DFT results

Task: estimate the DFT (PBEsol) result for MnRu2Zn intermetallic (Fm-3m) (remark: not the ground state).
Answer: elastic Debye temperature 382.6 K

Task: estimate the PET-OMAD-S (machine-learned potential) result for NaLiNb2S4 (P-3m1) (remark: without LO-TO splitting).
Answer: top optical phonon 398 cm-1

Q: What does DFT (r2SCAN) give for La2SiO5 (C2/c) (remark: without LO-TO splitting)?
A: The top optical phonon is 945 cm-1.

Q: What does DFT (r2SCAN) give for MgCo2AsP (Fmm2) (I4mm order)?
A: The density of states within about 0.4 eV of the Fermi level is 0.600 states/eV per atom.

Task: estimate the DFT (PBEsol) result for vanadium tantalum carbide (V2TaC2) (C2/c).
Answer: elastic Debye temperature 573.1 K

Task: estimate the hybrid DFT (HSE06) result for calcium cobalt nitride (Ca2Co2N3) (C2/m) (P = 20 GPa) (remark: doubtful: a missing or small moment may come from starting with too little spin, or none).
Answer: net moment 0.0 μB/atom

Q: What does PET-MAD-S 1.6 (machine-learned potential) give for RuPtAl2 intermetallic (Cmcm)?
A: The energy relative to the P4/mmm order with 67% unlike pairs is 23.20 meV/atom.

Q: What does DFT-LDA give for Ca2SnSe4 (Cmmm) (remark: doubtful: the gap is so narrow that the bands may be inverted)?
A: The hole mass (harmonic mean over directions) is 0.294 m_e.

Q: What does DFT (PBEsol) give for MgBe3S3Se (Pmm2) (same cell size and shape as CdBe3S3Se)?
A: The theoretical smallest direct gap is 2.708 eV.

Task: estimate the optB88-vdW result for MgPbBi2 intermetallic (P4/mmm).
Answer: volume 30 Å³/atom

Q: What does SOGGA give for potassium aluminum telluride (KAlTe2) (P42/m) (biaxial ε_∥ = -3%, (001) plane)?
A: The theoretical smallest direct gap is 2.096 eV.

Q: What does rMS-RPBEl give for MnPtPd2 intermetallic (P4/mmm)?
A: The density of states within about 0.2 eV of the Fermi level is 0.898 states/eV per atom, the mean Fermi velocity is 3.764 10⁵ m/s, the spin polarisation near the Fermi level is 2.59 % and the largest spin moment on one atom is 3.964 μB.

Q: What does r2SCAN+D3(BJ) give for α-CF4 (P = 1.5 GPa) (remark: doubtful: two programs disagree under rVV10)?
A: The hole mass (harmonic mean over directions) is 6.698 m_e.

Q: What does SOGGA11 give for Sc2GeSe (Cmcm)?
A: The volume is 20 Å³/atom.

Task: estimate the DFT (PBEsol) result for uranium rhodium germanide (URh2Ge2) (P4/nmm) (remark: not the ground state).
Answer: lattice constant a 4.129 Å, lattice constant c 10.01 Å, density 11.47 g/cm³ and mean distance to the nearest neighbour 2.555 Å

Task: estimate the GFN1-xTB (tight binding) result for ordered Ge0.2Si0.8 (I41/amd).
Answer: elastic constant C44 53.18 GPa, Poisson's ratio (Hill average) 0.274, Vickers hardness (empirical estimate) 6.562 GPa, longitudinal speed of sound in a polycrystal 7.142 km/s, transverse speed of sound in a polycrystal 3.983 km/s and elastic Debye temperature 468.2 K
Experimentally, Ge0.2Si0.8 (alloy, Fd-3m) has a Poisson's ratio of 0.235 (polycrystal, n-type, ball milled and hot pressed) and a nanoindentation hardness of 13.7 GPa (polycrystal, n-type, spark plasma sintered).

Q: What does DFT (r2SCAN) give for lanthanum tantalum platinum silicide (La2TaPt4Si3) (P-4m2) (same cell size and shape as Ca2TaPt4Si3)?
A: The bulk modulus is 194 GPa.

Q: What does hybrid DFT (HSE06) give for C16Co2F24S8 (P-1)?
A: The theoretical smallest direct gap is 1.596 eV.

Q: What does DFT (PBEsol) give for Ta4IrZn3 intermetallic (Pmmm)?
A: The volume is 16 Å³/atom.

Q: What does DFT (r2SCAN) give for Mo2Ru3 intermetallic (P3m1) (uniaxial strain ∥ [0001]: -0.75%)?
A: The lattice constant a is 2.751 Å, the lattice constant c is 21.92 Å, the density is 11.45 g/cm³, the mean distance to the nearest neighbour is 2.672 Å, the shortest distance from Mo to its first shell of neighbours is 2.663 Å and the longest distance from Mo to its first shell of neighbours is 2.922 Å.

Task: estimate the DFT (r2SCAN) result for SbAlPAs (I41md).
Answer: theoretical band gap 0.0 eV

Task: estimate the DFT (PBEsol) result for Mo6MnFeAl4C4 (Cm) (+2.4% uniaxial strain along [010]).
Answer: density of states within about 0.4 eV of the Fermi level 0.548 states/eV per atom, spin polarisation near the Fermi level -18.84 %, largest spin moment on one atom 1.576 μB, energy relative to the unstrained cell 5.804 meV/atom and uniaxial stress, positive in tension 6.131 GPa

Task: estimate the revTPSS result for nickel sulfide (Ni3S4) (C2/m) (same cell size and shape as Ni3Se4).
Answer: density of states within about 0.2 eV of the Fermi level 0.705 states/eV per atom

Q: What does DFT (PBEsol) give for uranium palladium silicide (UPd2Si2) (I4/mmm) (biaxial ε_∥ = +2.4%, (001) plane)?
A: The volume is 17 Å³/atom.
In experiments on unstrained UPd2Si2 (I4/mmm), the volume is 17.67 Å³/atom (diffraction).